Formula & Symmetry & System & experiment & Method & Remark & Result \\
\hline
SiSbBr & P3m1 & - & - & r²SCAN+rVV10 & - & theoretical bandgap 0.00 eV \\
ordered In₀.₅Ga₀.₅S & P-6m2 & - & - & HSE06@PBE & - & theoretical bandgap 1.81 eV \\
monoclinic RbTaO₃ & - & +3.6% [010] uniaxial strain & unstrained RbTaO3 (C2/m): volume 16.53 Å³/atom (diffraction) & DFT-PBEsol & - & atomic volume 16.8 Å3/atom \\
Ga3PAs2 & P3m1 & P3m1 order with 33% unlike pairs & - & DFT-PBE & - & E_f -0.35 eV atom⁻¹ \\
ordered SnS₀.₅Te₀.₅ & P4/mmm & - & - & DFT-PBEsol & - & calculated density 5.950 g/cm³; average nearest-neighbor distance 3.025 angstrom; a 4.278 angstrom; unit cell dimension c 6.056 angstrom; avg. NN distance at the Sn site (6 neighbors) 3.026 angstrom \\
PtPd₃Si₄ & P4mm & - & - & PET-OMat-S (machine-learned potential) & - & G_H 47.78 GPa; E_VRH 129.7 GPa; elastic stiffness c11 164.1 GPa; elastic stiffness c12 141.8 GPa; elastic stiffness c13 118.0 GPa; elastic stiffness c33 307.6 GPa \\
ordered Zr₀.₅Ti₀.₅S₂ & P-4m2 & - & - & DFT-PBEsol & - & atomic volume 18.8 Å3/atom \\
Co₃Zn₂O₈ & P6₃mc & under biaxial strain of +0.5% in the (0001) plane & - & SevenNet-0+D3(BJ) (machine-learned potential) & - & atomic volume 9.9 Å3/atom \\
InGaAlP3 & Cm & -1.6% biaxial strain in the (100) plane & - & DFT-r2SCAN & - & theoretical bandgap 1.56 eV \\
CuGaC₂O₆ & R-3 & - & - & MACE-MPA-0 (machine-learned potential) & - & E_f -1.39 eV atom⁻¹ \\
MgCdZn2O4 & P3m1 & P3m1 order with 10% unlike pairs & - & HSE06@PBE & - & theoretical bandgap 1.76 eV \\
MnCo7 & P4/mmm & -2.4% biaxial strain in the (001) plane & - & DFT-PBEsol & - & a 3.385 angstrom; unit cell dimension c 7.096 angstrom; calculated density 9.549 g/cm³; average nearest-neighbor distance 2.393 angstrom; minimum distance from Co to its nearest neighbors 2.393 angstrom; longest Co bond length in the first coordination shell 2.457 angstrom \\
rutile (TiO₂) & - & - & smallest direct gap 3.2 eV (rutile) & DFT-PBE & - & theoretical smallest valence-to-conduction band gap at the same k-point 1.822 eV \\
CdSbSe₃ & C2/m & - & - & PET-OMat-S (machine-learned potential) & doubtful: it includes the strain energy of another functional's geometry & E_f -0.18 eV atom⁻¹ \\
Sr2TiMnSe6 & Fm-3m & - & - & DFT (LDA) & - & magnetic moment per atom 0.31 μB/atom \\
TiSnS₂Se₂ & - & 2D slab, biaxial strain ε_∥ = -1% & - & DFT-PBE & - & average DOS within approximately ±0.2 eV of the Fermi level 0.150 states/eV per atom \\
B2AsN & P-4m2 & - & - & DFT-PBE & - & E_f 0.12 eV atom⁻¹ \\
MoSSe & P6₃mc & - & - & DFT-HSE06 & - & theoretical smallest valence-to-conduction band gap at the same k-point 2.112 eV \\
GaAl3N4 & Cm & -1.5% biaxial strain in the (001) plane & GaAl3N4 (alloy, P63mc): band gap 5.2 eV (film, doped, 295 K, photoluminescence) & HSE06@PBE & - & theoretical bandgap 5.00 eV \\
GdRu₂ & Fd-3m & under biaxial strain of -1.2% in the (001) plane & - & DFT (LDA) & - & atomic volume 16.9 Å3/atom \\
ε-FeSi-type NiSi & - & +1.2% [001] uniaxial strain & unstrained NiSi (Pnma): volume 12.10 Å³/atom (diffraction) & DFT-PBEsol & - & atomic volume 11.2 Å3/atom \\
V₂CO & R-3m & at 6 GPa & - & DFT (LDA) & - & atomic volume 8.6 Å3/atom \\
Ta₂W₂Mo & I4mm & ε_biax = +3% in the (001) plane, all other strains zero & - & DFT-PBE & - & average nearest-neighbor distance 2.825 angstrom; minimum distance from Ta to its nearest neighbors 2.844 angstrom; longest Ta bond length in the first coordination shell 3.319 angstrom \\
rutile SnO₂ & P4₂/mnm & ε_biax = +2% in the (001) plane, all other strains zero & - & DFT-PBEsol & - & average nearest-neighbor distance 2.080 angstrom; minimum distance from O to its nearest neighbors 2.080 angstrom; longest O bond length in the first coordination shell 2.109 angstrom \\